Ag2MgGeS4 (space group I-42m), on the lattice of K2MgGeS4 / PBEsol+D3 / calculated band gap 0.36 eV
elpasolite Cs₂NaYbCl₆, -1.2% equibiaxial strain in (001) / SOGGA11-X (remark: 4f levels left out) / calculated band gap 8.47 eV; vs experimental value: Cs2NaYbCl6 (Fm-3m): optical gap = 4.12 eV (nanostructure, UV-vis absorption)
CdPb₄S₅ (space group #139), ε = +2% along [100], all other strain components zero / PBEsol / calculated band gap 0.45 eV
LaRuPtSi₂ (space group #129) / HSE06 / calculated band gap 0.00 eV
Cd₂Hg₂Se₃S (space group #6), with the lattice vectors of Mg₂Hg₂Se₃S / LDA / calculated band gap 0.00 eV
VRuCoGa (space group #99) / LDA / calculated band gap 0.00 eV
C₁₀H₆Br₆N₂O₂ (space group #2) / evGW0@PBEsol / calculated band gap 4.03 eV
D023 Pd₃In, +1% equibiaxial strain in (001) / HSE06 / calculated band gap 0.00 eV
Nb₃ReS₆Se₂ (space group #44) / HSE06+D3(BJ) / calculated band gap 0.00 eV
TFE (C₂F₄) (space group #14), pressure: 4 GPa / evGW0@r2SCAN / calculated band gap 9.66 eV
CsIBr₆ (space group #12) / PBEsol / calculated band gap 0.88 eV
BaB₂F₈ (space group #164), with the lattice vectors of SrB₂F₈ / r2SCAN+rVV10 / calculated band gap 8.92 eV